Simulation summary

Pd₃Ti₂ in Cmcm; r2SCAN meta-GGA; unit-cell parameter a 14.28 Å; b-axis lattice constant 4.693 Å; unit-cell parameter c 4.598 Å; ρ 8.946 g/cm3; average distance from each atom to its closest neighbor 2.625 Å; vs experiment: a = 14.33, b = 4.64, c = 4.61 Å (diffraction, on the paper's own axes)
PtRhCr₄ in F4̄3m; r2SCAN meta-GGA; unit-cell parameter a 6.656 Å; ρ 11.40 g/cm3
BaKSb in P6̄2m; r2SCAN meta-GGA; unit-cell parameter a 9.029 Å; unit-cell parameter c 5.230 Å; ρ 4.024 g/cm3; average distance from each atom to its closest neighbor 3.533 Å
CrV₂Si₆ in C222, +3% (100) biaxial strain; r2SCAN meta-GGA; unit-cell parameter a 4.428 Å; b-axis lattice constant 8.025 Å; unit-cell parameter c 6.490 Å; ρ 4.643 g/cm3; average distance from each atom to its closest neighbor 2.509 Å; minimum first-shell distance around Si 2.499 Å
C6H8B2O4 in P-1, +2.4% biaxial strain in the (010) plane; HSE06+D3; unit-cell parameter a 5.036 Å; b-axis lattice constant 5.132 Å; unit-cell parameter c 7.437 Å; ρ 1.506 g/cm3; average distance from each atom to its closest neighbor 1.101 Å; minimum first-shell distance around B 1.364 Å; vs experiment: C6H8B2O4 (P-1): a = 4.989, b = 5.305, c = 7.368 Å (293 K, X-ray diffraction, on the paper's own axes)
VNiO₄ in P2/c; r2SCAN meta-GGA; unit-cell parameter a 4.311 Å; b-axis lattice constant 5.374 Å; unit-cell parameter c 4.793 Å; ρ 5.194 g/cm3; average distance from each atom to its closest neighbor 1.825 Å; conventional-cell β 90.90 °
C2N2Se in Cmce; r²SCAN+D3(BJ); unit-cell parameter a 8.934 Å; b-axis lattice constant 7.164 Å; ρ 2.130 g/cm3; average distance from each atom to its closest neighbor 1.295 Å; minimum first-shell distance around Se 1.856 Å; largest Se–ligand distance in the first coordination shell 1.856 Å
orthorhombic Bi2Se3 in Pnma, -1.5% biaxial strain in the (001) plane; r2SCAN meta-GGA; unit-cell parameter a 12.17 Å; b-axis lattice constant 4.074 Å; unit-cell parameter c 11.74 Å; ρ 7.469 g/cm3; average distance from each atom to its closest neighbor 2.767 Å; minimum first-shell distance around Se 2.715 Å; vs experiment: Bi2Se3 (Pnma): a = 11.83, b = 4.09, c = 11.62 Å (diffraction, on the paper's own axes); unstrained Bi2Se3 (R-3m): density = 7.7 g/cm³ (293 K)
CuPdPt₂Sc₄ in R3̄m; r2SCAN meta-GGA; unit-cell parameter a 4.633 Å; unit-cell parameter c 22.71 Å; ρ 8.729 g/cm3; average distance from each atom to its closest neighbor 2.821 Å
Zn₃Ni₂Nb₂ in C2/m, +2% [010] uniaxial strain; r2SCAN meta-GGA; unit-cell parameter a 8.650 Å; b-axis lattice constant 4.006 Å; unit-cell parameter c 6.119 Å; ρ 8.417 g/cm3; average distance from each atom to its closest neighbor 2.436 Å; minimum first-shell distance around Ni 2.398 Å
SnCuPd₂ in P4/mmm; r2SCAN meta-GGA; unit-cell parameter a 3.999 Å; unit-cell parameter c 3.839 Å; ρ 10.68 g/cm3; average distance from each atom to its closest neighbor 2.772 Å; vs experiment: SnCuPd2 (cabriite, Pmmm): density = 11.1 g/cm³ (directly measured, natural mineral)
Cd₃Pb₂SeTe₄ in Immm; r2SCAN meta-GGA; unit-cell parameter a 4.353 Å; b-axis lattice constant 6.306 Å; unit-cell parameter c 21.72 Å; ρ 7.468 g/cm3; average distance from each atom to its closest neighbor 3.008 Å
CF2O3S2 in P3121; r²SCAN+D3(BJ); unit-cell parameter a 5.643 Å; unit-cell parameter c 11.64 Å; ρ 2.517 g/cm3; average distance from each atom to its closest neighbor 1.441 Å
D019 Fe₃Ge, parallel magnetic moments; DFT (PBEsol); unit-cell parameter a 5.058 Å; unit-cell parameter c 4.141 Å; ρ 8.695 g/cm3; average distance from each atom to its closest neighbor 2.481 Å; vs experiment: Fe3Ge (DO19 (Ni3Sn type), P63/mmc): a = 5.174, c = 4.222 Å (powder, X-ray diffraction)
Cu₂Ca₃O₅ in Immm, -0.5% (010) biaxial strain; r2SCAN meta-GGA; unit-cell parameter a 3.205 Å; b-axis lattice constant 3.820 Å; unit-cell parameter c 19.75 Å; ρ 4.494 g/cm3; average distance from each atom to its closest neighbor 2.054 Å; minimum first-shell distance around O 1.910 Å
V3Se4 in P-1, +1.5% uniaxial strain along [100]; DFT (PBEsol); unit-cell parameter a 3.309 Å; b-axis lattice constant 6.059 Å; unit-cell parameter c 6.849 Å; ρ 6.477 g/cm3; average distance from each atom to its closest neighbor 2.460 Å; minimum first-shell distance around Se 2.414 Å
NiPd₄Co₅ in P3m1, +1% [11̄00] uniaxial strain; DFT (PBEsol); unit-cell parameter a 2.631 Å; unit-cell parameter c 20.73 Å; ρ 10.48 g/cm3; average distance from each atom to its closest neighbor 2.502 Å; minimum first-shell distance around Ni 2.427 Å; largest Ni–ligand distance in the first coordination shell 2.631 Å
C₄Cl₄S₃ in P1̄; HSE06+D3; unit-cell parameter a 7.874 Å; b-axis lattice constant 8.061 Å; unit-cell parameter c 8.760 Å; ρ 1.908 g/cm3; average distance from each atom to its closest neighbor 1.645 Å; minimum first-shell distance around Cl 1.682 Å
Rb2CuNiCl6 in P-3m1; r2SCAN meta-GGA; unit-cell parameter a 6.961 Å; unit-cell parameter c 5.903 Å; ρ 3.391 g/cm3; average distance from each atom to its closest neighbor 2.622 Å
Ga2AlAsP2 in C2221; r2SCAN meta-GGA; unit-cell parameter a 5.530 Å; b-axis lattice constant 16.58 Å; unit-cell parameter c 5.529 Å; ρ 3.973 g/cm3; average distance from each atom to its closest neighbor 2.381 Å
AlFe₇ in I4/mmm, +3.6% (001) biaxial strain; DFT (PBEsol); unit-cell parameter a 4.098 Å; unit-cell parameter c 10.90 Å; ρ 7.578 g/cm3; average distance from each atom to its closest neighbor 2.442 Å; minimum first-shell distance around Fe 2.428 Å; largest Fe–ligand distance in the first coordination shell 2.898 Å
AuIr₅ in Cmmm, +2% (100) biaxial strain; r2SCAN meta-GGA; unit-cell parameter a 3.816 Å; b-axis lattice constant 12.02 Å; unit-cell parameter c 3.958 Å; ρ 21.19 g/cm3; average distance from each atom to its closest neighbor 2.688 Å; minimum first-shell distance around Au 2.749 Å
Sn₃Mo₂Se₁₀ in C2/m; r²SCAN+rVV10; unit-cell parameter a 33.89 Å; b-axis lattice constant 3.654 Å; average distance from each atom to its closest neighbor 2.570 Å
α-V₃S; r2SCAN meta-GGA; unit-cell parameter a 9.396 Å; unit-cell parameter c 4.526 Å; ρ 6.147 g/cm3; average distance from each atom to its closest neighbor 2.341 Å; vs experiment: a = 9.47, c = 4.589 Å (α (high-temperature), tI32)
BiHfMg₂O₆ in R3; r2SCAN meta-GGA; unit-cell parameter a 5.364 Å; unit-cell parameter c 14.35 Å; ρ 7.411 g/cm3; average distance from each atom to its closest neighbor 2.056 Å; minimum first-shell distance around Bi 2.202 Å; largest Bi–ligand distance in the first coordination shell 2.317 Å
ordered Hf₀.₅Ti₀.₅Nb₀.₅Ta₀.₅C₂ in P1̄, -2.4% (100) biaxial strain; r2SCAN meta-GGA; unit-cell parameter a 5.538 Å; b-axis lattice constant 6.182 Å; unit-cell parameter c 6.182 Å; ρ 10.49 g/cm3; average distance from each atom to its closest neighbor 2.195 Å; minimum first-shell distance around Hf 2.243 Å
Ni₅Co₆Ir in Cmmm, +1.5% [001] uniaxial strain; r2SCAN meta-GGA; unit-cell parameter a 3.567 Å; b-axis lattice constant 10.17 Å; unit-cell parameter c 7.342 Å; ρ 10.46 g/cm3; average distance from each atom to its closest neighbor 2.445 Å; minimum first-shell distance around Ir 2.497 Å
RuTa₃ in P4/mmm; r2SCAN meta-GGA; unit-cell parameter a 3.204 Å; unit-cell parameter c 6.569 Å; ρ 15.86 g/cm3; average distance from each atom to its closest neighbor 2.784 Å; minimum first-shell distance around Ta 2.770 Å; largest Ta–ligand distance in the first coordination shell 3.383 Å
Ni₁₁Hf₉ in I4/m, pressurized to 4 GPa; r2SCAN meta-GGA; unit-cell parameter a 9.734 Å; unit-cell parameter c 6.335 Å; ρ 12.46 g/cm3; average distance from each atom to its closest neighbor 2.593 Å; minimum first-shell distance around Ni 2.570 Å; largest Ni–ligand distance in the first coordination shell 3.058 Å; vs experiment: Ni11Hf9 (I4/m) at ambient pressure: a = 9.801, c = 6.532 Å (polycrystal, powder XRD)
C₁₂H₁₄N₄O₆Zn in P1̄, pressurized to 0.5 GPa; r²SCAN+D3(BJ); unit-cell parameter a 5.002 Å; b-axis lattice constant 6.261 Å; unit-cell parameter c 12.06 Å; ρ 1.872 g/cm3; average distance from each atom to its closest neighbor 1.177 Å; minimum first-shell distance around Zn 2.097 Å; vs experiment: C12H14N4O6Zn (P-1): b = 6.469, c = 12.343 Å (single crystal, 273 K, single-crystal X-ray diffraction, on the paper's own axes)
Al₂CuNiIr in P3m1, pressurized to 3 GPa; r2SCAN meta-GGA; unit-cell parameter a 3.975 Å; unit-cell parameter c 5.038 Å; ρ 8.876 g/cm3; average distance from each atom to its closest neighbor 2.415 Å; mean Ir-site bond distance (CN = 11) 2.584 Å
KAsHf2O6 in Amm2; r2SCAN meta-GGA; unit-cell parameter a 8.129 Å; b-axis lattice constant 5.691 Å; unit-cell parameter c 5.943 Å; ρ 6.848 g/cm3; average distance from each atom to its closest neighbor 2.043 Å; minimum first-shell distance around O 1.765 Å